Si3H, free-standing 2D crystal; LDA; ionization energy: 4.74 eV
bcc tungsten; PBE; volume: 16.2 Å³/atom; vs observed: volume 15.85 Å³/atom (298 K, diffraction)
CdMg3Se2S2 (space group Pm), 2 + 2 superlattice; TPSS; hole mass (harmonic mean over directions): 0.674 m_e
VAsBr, sheet, two layers, parallel, As over Br; PBE+D3(BJ); lattice constant a: 3.313 Å; mean distance to the nearest neighbour: 2.509 Å; height between the outermost atoms: 10.03 Å; spacing of the two layers' centres: 6.727 Å
In2AlGaP2As2 (space group Pm, #6), 1 + 1 superlattice; PBE; volume: 25.0 Å³/atom
CoCuAs2P2 (space group P-1, #2), 2 + 2 superlattice; SCAN; density of states within about 0.4 eV of the Fermi level: 0.280 states/eV per atom
Fe-Co-Ni compound FeCoNi (space group Pmm2, #25), 1 + 1 superlattice; r2SCAN; density of states within about 0.4 eV of the Fermi level: 0.752 states/eV per atom; spin polarisation near the Fermi level: -65.22 %; largest spin moment on one atom: 2.818 μB
AlInB2Sb4 (space group P-4m2, #115), 1 + 1 superlattice; rev-vdW-DF2; density of states within about 0.4 eV of the Fermi level: 0.145 states/eV per atom